First-principles data

At the HSE06 level, Y2POF in P-3m1, #164 shows a calculated band gap of 2.54 eV.

At the r2SCAN with spin-orbit coupling level, PtSbSe in P2_12_12_1, #19 shows a Fermi-surface-averaged spin splitting in r²SCAN of 24 meV.

At the r²SCAN level, KFeSeS in C2/m, #12 shows a crystal density of 3.16 g/cm^3, an energy relative to the most stable decomposition products of 11 meV atom⁻¹ and a cohesion energy of 3.72 eV/atom.

According to r2SCAN+rVV10, K2PdI4 in P4/mmm has a Brillouin figure (n⁷p²/ρv)_max of 2473.4 10⁻⁹ m² s/kg, a pressure coefficient of the mean refractive index of 74.55 10⁻³ per GPa, a max. stress optical coefficient (SOC) of 67.8 per TPa and a maximum acousto-optic figure of merit M2 for longitudinal waves of 242.9 10⁻¹⁵ s³/kg.

At the HSE06 level, PbLaAgCl6 in P3 shows a calculated minimum direct band gap of 4.98 eV.

According to HSE06+D3, Li2ZrP2 in P-3m1 has a crystal density of 3.50 g/cm^3.

At the r²SCAN level, M'-lutetium tantalate shows a ΔHf of -3.52 eV/atom.

According to r2SCAN+rVV10, NaIn2Cl3 in Cmmm, #65 has a conduction-band density of states effective mass of 0.81 mₑ, a lightest principal electron mass of 0.20 mₑ, a maximum directional electron effective mass of 1.55 mₑ, a vertical energy gap from the conduction band edge to the next band up of 1.76 eV, a density of states effective mass of holes mdh of 0.24 mₑ and a smallest principal effective mass of holes of 0.18 mₑ.

According to phonons alone in r2SCAN, at 300 K, BaMg2Au2 in I4/mmm, #139 has a r2SCAN electron mean free path at 300 K of 12.0 nm.

According to HSE06, Na2Pd(CN)4 in I-4, #82 has a static εr of 4.0.

At the r2SCAN+D4, for the best-conducting or the mean polarisation level, AcGeTe6 in Cm, #8 (wavelength: 633, thickness: 10) shows an energy of the lowest-lying plasmon mode for the most conducting or the mean polarization of 16.16 eV.

According to r2SCAN+rVV10, Na3Cu4S4 in P2/m, #10 has a calculated band gap of 0.00 eV. Experiment gives Na3Cu4S4 (Pbam) a band gap of 0 eV (metallic, no gap).

At the r²SCAN level, Li2PdSb in F-43m, #216 shows a minimum plasma frequency over polarization directions of 6.01 eV, a solar absorptance of a flat surface of 36 %, a LSPR quality factor −ε′/ε″ (λ = 250 nm) of 0.35, a reflectance at 250 nm of 47 %, a daylight transmittance at a film thickness of 10 nm of 88 % and a ΔR between polarizations at 250 nm of 0 points.

At the r²SCAN level, CsNi3HgS2 in R-3m, #166 shows an energy relative to the most stable decomposition products of 45 meV atom⁻¹ and a density of states at the Fermi level of 0.43 per eV per atom.

According to r²SCAN, Cs2MgSnBr6 in Fm-3m, #225 has a cell volume per atom of 35.3 Å³ per atom.

According to r²SCAN, Na3NbO4 (sodium orthoniobate) in I-42m, #121 has a cell volume per atom of 15.9 Å³ per atom. As measured, Na3NbO4 (C2/m) has a volume of 12.16 Å³/atom (20 K, diffraction).